First-principles data

HfTiS4 [P2/m], sheet, 2 layers by r2SCAN+D3(BJ) → energy of cleavage 0.39 J/m2
NiRuGe2 [Pmn2_1, #31] by DFT-PBEsol → E_f -0.34 eV per atom
strontium hydride, (001) film, roughly 14 Å in thickness, outermost H sites occupied by Br by DFT-PBEsol → conduction band minimum below the vacuum level 2.78 eV
TiCu2Al [P4mm] by DFT (r2SCAN) → E_f -0.22 eV per atom
ordered Cs2Sn0.5Ge0.5I0.5Cl5.5 [Cm, #8] by PET-OMAD-S (machine-learned potential) → mean atomic volume 31.5 Å3/atom
hexagonal gallium(III) phosphide, (11-20) surface plane, slab thickness = 5.8 Å by DFT-PBE → calculated min. direct gap 1.512 eV [experimental value: GaP (P63mc): band gap 2.19 eV (nanostructure, film, 10 K, photoluminescence excitation)]
AlCu, (11-20) film, about 10 Å thick, with Sn for the outermost Al by DFT-PBEsol → E_vac − EF 4.35 eV
WTaGe2Si2 [C2/m, #12] by DFT (r2SCAN) (remark: doubtful: it includes the strain energy of another functional's geometry) → E_f -0.14 eV per atom